AsI3 [R-3] (+2% uniaxial strain along [1-100]) was studied in LAK, where its me* equals 0.76 m_e.
TiWC [No. 156] was studied in SevenNet-0 (machine-learned potential), where its volume equals 13.0 Å^3/atom.
Within PET-OMat-S (machine-learned potential), Ti₃W₃Ru₇ [No. 160] (under biaxial strain of +2.4% in the (0001) plane) is found to have a strain-induced change in total energy of 17.19 meV/atom and a mean in-plane stress (negative in compression) of 7.351 GPa.
Within WC, Na₂MnCoAs₂ [No. 115] (under biaxial strain of +1.6% in the (110) plane) (remark: doubtful) is found to have a DOS near EF (about ±0.2 eV) of 0.620 states/eV per atom, a spin polarization near the Fermi level of 22.84 % and a largest atomic spin magnetic moment of 2.792 μ_B.
Within GGA-PBEsol, CsCl-type YRh is found to have a volume of 19.3 Å^3/atom. Experimentally, it has a volume of 19.77 Å³/atom (diffraction).
Within r²SCAN, MgCo₆Si₆ [No. 191] (same cell size and shape as MgCo₆Ge₆) is found to have a DOS near EF (about ±0.4 eV) of 0.452 states/eV per atom.
AlB₃N₃P [No. 25] (at 4.5 GPa) was studied in PBE+D3(BJ), where its longest N–neighbour distance in the first coordination sphere equals 1.557 angstrom and its ΔV/V0 equals -9.423 %.
Within vdW-DF-cx, AuCu₃Sn₄ [No. 10] (uniaxial ε_[100] = +3%, ε⊥ = 0) is found to have a strain-induced change in total energy of 8.144 meV/atom and a σ_uniaxial (tensile > 0) of 4.105 GPa.
AlGa2SbAs2 [P3m1] (+1% biaxial strain in the (10-10) plane) was studied in GGA-PBEsol, where its volume equals 25.0 Å^3/atom.
3R-CuInO₂ was studied in PBE+D3(BJ) (remark: doubtful), where its directional harmonic mean hole mass ⟨1/mh*⟩⁻¹ equals 3.413 m_e.
LiBGeO₄ [No. 82] (under biaxial strain of -1.2% in the (001) plane) was studied in r2SCAN+D3(BJ), where its strain-induced change in total energy equals 1.227 meV/atom and its mean in-plane stress (negative in compression) equals -1.660 GPa.
Sn₂Si₄C₃Ge₃ [No. 156] (under uniaxial strain of +1.6% in the [11̄00] direction) was studied in GGA-PBE, where its DOS near EF (about ±0.4 eV) equals 0.171 states/eV per atom.